Calculated properties

| formula | symmetry | system | method | V/N [Å³/atom] | experimental value |
|---|---|---|---|---|---|
| Pd | Fm-3m | -1.6% uniaxial strain along [111] | MACE-MPA-0 (machine-learned potential) | 15.4 | unstrained Pd (Fm-3m): volume 14.75 Å³/atom (diffraction) |